DFT results

We ran PBE on the (0001) facet of β-Si3N4 (thickness t = 4.4 Å) (remark: doubtful: it includes the strain energy of another functional's geometry) and found that its specific surface energy is 2.83 J/m^2. As measured, Si3N4 (phase not stated) has a mean surface energy of 1.8 J/m² (powder, clean, not oxidised).
When a sheet of ordered W0.5Mo0.5S2 in No. 12 (4L) is calculated with HSE06@PBE, the IP is 5.39 eV.
When HgK4As2 in No. 166 is calculated with PBEsol, the heat of formation is -0.42 eV/atom.
When the (10-10) facet of cinnabar-type CdTe (thickness t = 5.3 Å) is calculated with PBEsol (remark: doubtful: it includes the strain energy of another functional's geometry), the specific surface energy is 0.36 J/m^2.
When the (110) facet of ZnBiHf in No. 123 (thickness t = 4.6 Å) is calculated with PBEsol, the average distance from each atom to its closest neighbor is 2.787 Å, the film thickness (nucleus to nucleus) is 3.807 Å and the shortest interatomic contact is 2.494 Å.
When SnCoSc in No. 69 is calculated with PBE, the unit-cell edge length a is 5.489 Å, the b is 8.630 Å, the unit cell dimension c is 9.129 Å, the theoretical density is 6.838 g/cm^3, the average distance from each atom to its closest neighbor is 2.687 Å and the mean nearest-neighbour (NN) distance of tin for a coordination number of 4 is 2.667 Å.
When the (001) surface of BiSb in P2/c (9.6 Å film) is calculated with PET-MAD-S 1.6 (machine-learned potential), the specific surface energy is 0.38 J/m^2.
We ran PET-OMAD-S (machine-learned potential) on the (11-20) facet of Bi2Tl in No. 191 (thickness t = 14.4 Å) and found that its specific surface energy is 0.32 J/m^2.
We ran PBEsol on the (001) facet of Cd2Au3 in No. 12 (thickness t = 4.7 Å) and found that its specific surface energy is 0.90 J/m^2.
We ran HSE06 on ordered Mg0.4Zn0.6O in No. 160 and found that its theoretical maximum gap around the Fermi energy is 2.982 eV and its theoretical occupied-unoccupied gap is 2.982 eV. As measured, Mg0.4Zn0.6O (alloy, wurtzite, P63mc) has an optical gap of 4.35 eV (film, 298 K, approximate, excitonic absorption edge, barrier layers, optical transmittance).
We ran PBE+D3(BJ) on the (010) facet of Al3BP4 in No. 8 (thickness t = 9.3 Å) and found that its CBM depth below vacuum is 3.87 eV.
When the (100) facet of Ta2O5 in No. 65 (thickness t = 3.9 Å) is calculated with PBEsol, the IP is 6.82 eV.
We ran MACE-MPA-0 (machine-learned potential) on ordered Hf0.5Ti0.5N in No. 59 and found that its atomic volume is 10.6 A^3/atom.
When the (11-20) facet of TaYC2 in No. 166 (thickness t = 6.5 Å) is calculated with LDA, the specific surface energy is 2.72 J/m^2.
When the (10-10) facet of WZ InP (thickness t = 10.8 Å) is calculated with HSE06@PBE, the theoretical E_gap is 1.69 eV. When InP (P63mc) is measured, the band gap is 1.42 eV (nanostructure, 300 K, photoluminescence).
We ran PBE on Fe replacing Rh (Fe_{Rh}) (8-fold site) in Al6CoRh3Ru2 in No. 47 (16.7% Fe-doped) and found that its unit-cell edge length a is 3.006 Å, its b is 4.184 Å, its unit cell dimension c is 12.54 Å, its average nearest-neighbor distance at the 8-coordinate dopant site is 2.577 Å and its relative change in volume per atom is -0.604 %.
We ran PET-OMat-S (machine-learned potential) on Pt3NiSi4 in Cm and found that its VRH shear modulus G is 65.14 GPa, its E_VRH is 173.3 GPa, its Hill-averaged Poisson ratio is 0.331, its longitudinal wave speed c_L in a polycrystal is 4.881 km/s, its v_t (polycrystal) is 2.456 km/s and its Debye temperature from elastic constants is 336.0 K.
When a neutral Al-on-P antisite (Al_{P}) (next to 1 Al and 3 In) in AlIn2P2As in No. 156 (24-atom cell, chemical potentials of the pure elements) is calculated with PBE (remark: doubtful), the formation enthalpy is 2.67 eV.
When a neutral C-site vacancy (V_{C}) in NbC in No. 139 ((001)-oriented, in-plane biaxial strain of -0.8%, supercell size 32 atoms) is calculated with PBEsol, the average outward relaxation of the first-neighbor shell around the defect is 0.094 Å and the maximum atomic displacement in the host lattice is 0.105 Å.
We ran r2SCAN+rVV10 on Pb2RuSnO6 in I4/m and found that its theoretical E_gap is 0.00 eV.
We ran LDA on Ge replacing Si (Ge_{Si}) (10-fold site) in NiTi3Si4 in No. 6 (6.25% Ge-doped) and found that its DOS within ~0.4 eV of E_F is 0.508 states/eV per atom.
When a sheet of Hf4ZrSe10 in C2/m (2 layers) is calculated with r2SCAN+D3(BJ), the cleaving energy is 0.35 J/m^2.
We ran PBEsol on the (010) facet of monoclinic HfO2 in No. 14 (thickness t = 10.3 Å) and found that its CBM depth below vacuum is 1.78 eV. In experiments on HfO2 (phase not stated), the electron affinity is 2.7 eV.
We ran HSE06@PBE on the (001) surface of SiGe in Pmma (16.5 Å film, hydrogen-capped) and found that its theoretical E_gap is 1.37 eV. As measured, Si0.5Ge0.5 (alloy, amorphous) has an optical gap of 1.43 eV (film, hydrogenated a-Si,Ge:H, about 50 at.% Ge, magnetron sputtered, Tauc plot).
When a neutral Sn-site vacancy (V_{Sn}) in ordered Sn0.125Si0.875 in No. 156 (32-site supercell) is calculated with LDA, the DOS within ~0.4 eV of E_F is 0.220 states/eV per atom.
When the (110) facet of NiCoFe2 in No. 123 (thickness t = 6.1 Å) is calculated with PBEsol, the E_vac − E_F is 4.95 eV.
We ran HSE03 on the (11-20) facet of ordered ZnS0.5Te0.5 in No. 156 (thickness t = 4.0 Å) and found that its theoretical E_gap is 3.69 eV. Experimentally, bulk ZnS0.5Te0.5 (alloy) has a band gap of 2.36 eV.
When the (100) facet of MoTi3Si2C6 in No. 5 (thickness t = 9.7 Å) is calculated with r²SCAN, the specific surface energy is 1.56 J/m^2.
We ran PBE on Pt3V in No. 221 and found that its DOS within ~0.4 eV of E_F is 0.999 states/eV per atom, its spin polarization ratio near the Fermi energy is 66.04 % and its highest spin magnetic moment among all atomic sites is 1.718 μ_B. Experiment gives Pt3V (phase not stated) an ordered moment of 1 μB (for V, 1.7 K, atomically ordered).
We ran r²SCAN on Ti2ZrNbO8 in C222 and found that its DOS within ~0.4 eV of E_F is 0.294 states/eV per atom, its spin polarization ratio near the Fermi energy is 73.00 % and its highest spin magnetic moment among all atomic sites is 0.357 μ_B.
We ran MACE-MPA-0 (machine-learned potential) on the (100) facet of NiTaSi2 in No. 31 (thickness t = 8.2 Å) and found that its specific surface energy is 1.53 J/m^2.
When a sheet of HfZrTiSnS8 is calculated with PBEsol, the harmonic mean of the directional hole effective masses is 0.329 mₑ and the ΔE_mix vs. isostructural 2D Hf2TiSnS8 and 2D Zr2TiSnS8 is -1.117 meV/atom.